Computed values

Within GGA-PBE, spinel Cr<sub>2</sub>ZnS<sub>4</sub> (space group Fd-3m, No. 227) (magnetic moments reversed on every other (001) plane) is found to have a magnetic moment of 0.0 μB/atom. In experiments on Cr2ZnS4 (Fd-3m), the saturation moment per atom is 0.8571 μB (single crystal, in a saturating field, 1.5 K, pulsed-field magnetisation).

Within revPBE, NiPtFeMn (space group Pmmm, No. 47) ((100) in-plane biaxial strain of +2%, no out-of-plane cell relaxation) (remark: not the ground state) is found to have a magnetic moment of 1.7 μB/atom.

Within GGA-PBE, VSi6C7 (space group R3m) is found to have a magnetic moment of 0.1 μB/atom.

A two-dimensional (2D) nanosheet of CrOBr (-1.5% in-plane biaxial strain) was studied in optB86b-vdW, where its magnetic moment equals 1.0 μB/atom.

Within DFT-LDA, Co5Ni2Cu (space group P3m1) is found to have a magnetic moment of 1.1 μB/atom.

Within BLYP, NiPtCo<sub>6</sub> (space group P-6m2, No. 187) (uniaxial strain ε = +1% along [11-20]) is found to have a magnetic moment of 1.4 μB/atom.

SnFeCu<sub>2</sub>Se<sub>4</sub> (space group I-42m, No. 121) was studied in AM05, where its magnetic moment equals 0.0 μB/atom.

KCuMnS2 (space group I-4m2) was studied in PW91, where its magnetic moment equals 1.0 μB/atom.

Within HSEsol, FeF<sub>2</sub> (space group P4<sub>2</sub>/mnm, No. 136) is found to have a magnetic moment of 0.0 μB/atom. As measured, FeF2 (amorphous) has a saturation moment per atom of 1.3 μB (film, approximate; saturated at high field, below 21 K, magnetization).

Within BLYP, tetrataenite (FeNi) is found to have a magnetic moment of 1.7 μB/atom. Measurements on Fe0.5Ni0.5 (alloy, Fm-3m) find a saturation moment per atom of 1.65 μB (magnetisation).

MnMgSe<sub>2</sub> (space group P-4m2, No. 115) (at 1.5 gigapascals) was studied in r2SCANh, where its magnetic moment equals 0.0 μB/atom.

CuRh (space group P6<sub>3</sub>/mmc, No. 194) (constrained to the CoCu lattice) was studied in GGA-PBEsol, where its magnetic moment equals 0.0 μB/atom.

Within r²SCAN, Ni<sub>2</sub>PtFe (space group Pmmm, No. 47) ((001) in-plane biaxial strain of +1.6%, no out-of-plane cell relaxation) is found to have a magnetic moment of 1.2 μB/atom.

NbTa<sub>2</sub>VS<sub>8</sub> (space group Pmmm, No. 47) was studied in r²SCAN, where its magnetic moment equals 0.2 μB/atom.

Within GGA-PBEsol, Pd<sub>2</sub>Fe<sub>3</sub> (space group I4/mmm, No. 139) (constrained to the Fe<sub>3</sub>Ni<sub>2</sub> lattice) is found to have a magnetic moment of 1.5 μB/atom.

Pt<sub>6</sub>NiSi (space group P4/mmm, No. 123) was studied in GGA-PBEsol, where its magnetic moment equals 0.0 μB/atom.